{"compound": "Mg(OH)Br", "space_group": "P63mc", "method": "GGA-PBE", "V/N [Å3/atom]": 15}
{"compound": "tetragonal Br4Tl2Zn", "space_group": "P42/nnm", "method": "r²SCAN+rVV10", "V/N [Å3/atom]": 31}
{"compound": "1T-zirconium ditelluride", "space_group": "P-3m1", "method": "r²SCAN+D4", "V/N [Å3/atom]": 32}
{"compound": "Ag2S", "space_group": "Cmcm", "lab value": "Ag2S (P21/c): volume = 18.93 Å³/atom (diffraction)", "method": "r²SCAN+D4", "V/N [Å3/atom]": 20}
{"compound": "Pb2TiVO6", "space_group": "P4mm", "method": "r²SCAN+U", "V/N [Å3/atom]": 13}
{"compound": "Li6TeS2", "space_group": "I4/mmm", "method": "HSEsol", "V/N [Å3/atom]": 17}
{"compound": "monoclinic bismuth telluride", "space_group": "C2/m", "lab value": "Bi2Te3 (R-3m): volume = 33.95 Å³/atom (diffraction)", "method": "r²SCAN+rVV10", "V/N [Å3/atom]": 35}
{"compound": "rhombohedral Al4AsLi8", "space_group": "R3m", "method": "GGA-PBE", "V/N [Å3/atom]": 17}
{"compound": "rhombohedral BY", "space_group": "R-3m", "method": "r²SCAN+rVV10", "V/N [Å3/atom]": 17}
{"compound": "tetragonal HgPd4SnZn2", "space_group": "P4/mmm", "method": "r²SCAN", "V/N [Å3/atom]": 16}
{"compound": "orthorhombic CSe2U2", "space_group": "Pnma", "method": "r²SCAN+rVV10", "V/N [Å3/atom]": 20}
{"compound": "orthorhombic La2Te4V", "space_group": "Pbam", "method": "GGA-PBE", "V/N [Å3/atom]": 32}
{"compound": "tetragonal Mn3TiV", "space_group": "P4/nmm", "method": "GGA-PBE", "V/N [Å3/atom]": 12}
{"compound": "tetragonal F2LiNa", "space_group": "I41/amd", "method": "r²SCAN", "V/N [Å3/atom]": 10}
{"compound": "tetragonal Ge2LaPdZn4", "space_group": "P4/mmm", "method": "r²SCAN", "V/N [Å3/atom]": 19}
{"compound": "monoclinic lutetium oxychloride", "space_group": "C2/m", "method": "r²SCAN", "V/N [Å3/atom]": 20}